Computed values

Within r²SCAN, the (0 0 1) surface plane of HfHg (#129) is found to have a surface energy of 0.37 J/m2.

MgRu16Zn2Al (#12) (spin polarization neglected) was studied in r²SCAN, where its theoretical density equals 10.85 g/cc, its cohesive energy (E_coh) equals 5.47 eV/atom and its N(EF) equals 0.622 per eV per atom.

Li2Hf4Te9 (P321) was studied in r2SCAN+rVV10, where its heat of formation equals -0.98 eV/atom.

wollastonite (calcium metasilicate) (#2) was studied in HSE, where its magnetic moment per atom equals 0.00 μ_B/atom.

Ca2CdO3 (#164) was studied in HSE, where its computed electronic band gap equals 3.98 eV.

PbTe23S11O80(SO4) (#1) was studied in r2SCAN+rVV10, where its volume per atom equals 14.2 Å³/atom.

Within r²SCAN, Cu2Si2As2SeS (#6) is found to have a volume per atom of 19.8 Å³/atom.

Within r²SCAN, the (101) surface of BaRh2P4 (Fddd) is found to have a work function φ of 3.80 eV.

The (1 1 0) surface plane of ZB indium phosphide was studied in r²SCAN, where its adsorption energy of intact CH4 (r²SCAN) equals -0.11 eV.

Within r²SCAN, CaCdTe2O8 (#13) is found to have a volume per atom of 13.5 Å³/atom.

The (1 0 1) surface plane of BaSn2Bi (#123) was studied in r2SCAN+rVV10 (remark: perhaps lowered by a distortion), where its surface energy equals 0.39 J/m2.

Within GGA-PBEsol, K2Nb3Se6 (P63/mcm) is found to have a theoretical density of 5.29 g/cc, a decomposition energy (negative if stable) of -6 meV atom⁻¹ and a N(EF) of 0.42 per eV per atom.

Within r2SCAN+rVV10, CaHgSn2P2 (#164) (remark: with spin-orbit coupling) is found to have a decomposition energy (negative if stable) of 42 meV atom⁻¹.

Within r²SCAN, the (0 1 0) surface plane of UW23N48 (#21) is found to have an IP of 4.67 eV.

Within r²SCAN, TiVO4 (#65) is found to have a computed electronic band gap of 0.30 eV.

Within r²SCAN, Ta3V4Sn3C5 (#160) is found to have a bulk elastic modulus of 161 GPa.

Within r2SCAN+U+rVV10, Cu2WO4 (#122) is found to have a volume per atom of 13.1 Å³/atom. Experiment gives Cu2WO4 (P1) a volume of 12.58 Å³/atom (diffraction).

Within r²SCAN, ScPt7 (#65) is found to have a computed electronic band gap of 0.00 eV.

Within r²SCAN, BaMn4FeGe2Sb (#123) is found to have a surface energy γ of the lowest-energy face in its most stable termination of 0.59 J/m2 and a work function of the most stable termination of the lowest-energy surface of 1.23 eV.

Within HSEsol, Ag16Cd7PtSi8Se24S8 (#8) is found to have a heat of formation of -0.45 eV/atom.

Within r2SCAN+rVV10, CaMgTeSe (#160) is found to have a bulk elastic modulus of 52 GPa.

Within r²SCAN, the (1 0 0) surface plane of La6Cu5Sb8 (#17) is found to have a surface energy of 0.87 J/m2.

double perovskite Ba2NiMoO6 was studied in r2SCAN+U, where its largest local moment equals 1.72 Bohr magnetons, its saturation magnetisation μ_0M_s equals 0.00 T and its energetic preference for ferromagnetism over the lowest-lying alternative ordering equals -14 meV per magnetic atom. As measured, Ba2NiMoO6 (Fm-3m) has an ordered moment of 2.04 μB (for Ni, by neutron diffraction, on a powder).

GaSnF7 (#4) was studied in r2SCAN+rVV10, where its theoretical density equals 4.99 g/cc, its decomposition energy (negative if stable) equals 24 meV atom⁻¹ and its cohesive energy (E_coh) equals 4.18 eV/atom.